[vdW-DF3-opt2] cubic Laves phase LaRh2: lattice constant a = 7.632 Å [experimental value: a = 7.628 Å (diffraction)]
[HSE06 hybrid DFT] hexagonal Ce7Ni3 (P63mc): energy of formation = -0.2 eV per atom